First-principles data

compound	symmetry	system	functional	remark	ionization energy [eV]	measured
CaF2	Pnma	(001) surface, 3.5 Å film	PBEsol	-	9.1	CaF2 (Fm-3m): ionisation energy 11.96 eV (printed as work function, counted from valence band top)
β-Si3N4(0001) surface	-	thickness t = 5.8 Å	HSE06	-	7.0	-
Ga2AlSb3(110) surface	C222_1	thickness t = 11.6 Å	PBEsol	-	4.6	-
AlScGaN3	I4mm	(110) surface, 6.5 Å film	PBEsol	-	4.2	-
PtS2	P-3m1	2D form, layer number N = 1	r²SCAN	-	6.7	-
CsNC(010) surface	Amm2	thickness t = 8.6 Å	r²SCAN	-	6.0	-
CaZn2P2	P-3m1	(11-20) surface, 6.0 Å film	PBEsol	-	4.3	CaZn2P2 (P-3m1): ionisation energy 5 eV (powder, photoelectron yield spectroscopy)
BiSbSeTe2	-	2D form	HSE06	doubtful	5.6	-